## HfTa2Pt2S10 [C2/m], (001)-plane biaxial strain: +1.5%
rev-vdW-DF2 results
V/N: 20.2 Å³/atom

## C5H3ClN2O2 [P1], at 2 GPa
CAM-B3LYP results
calculated minimum direct energy gap: 6.633 eV

## Lu3TlC [Pm-3m]
DFT-PBEsol results
bulk modulus K: 95 GPa

## PdGa [Pm-3m]
PBEsol+SOC results
V/N: 14.4 Å³/atom
lab value: PdGa (P213): volume 14.68 Å³/atom (295 K, diffraction)

## Fe2PdNi5 [Pbam], (001)-plane biaxial strain: -1%
MACE-MPA-0 (machine-learned potential) results
strain energy: 1.975 meV atom⁻¹
avg. in-plane stress (+ = tension): -2.745 GPa

## MgNi2O3 [C2/c]
MACE-MPA-0 (machine-learned potential) results
remark: not the ground state
bulk modulus K: 162 GPa

## KB6 [Pm-3m]
DFT (LDA) results
formation energy: -0.02 eV atom⁻¹

## FeGaZn [Pmmm]
DFT-PBEsol results
DOS within ~0.2 eV of EF: 0.519 states/eV per atom
Fermi-surface average of vF: 4.152 10⁵ m/s
near-EF spin polarization: -27.62 %
highest spin moment of any atom: 1.137 Bohr magnetons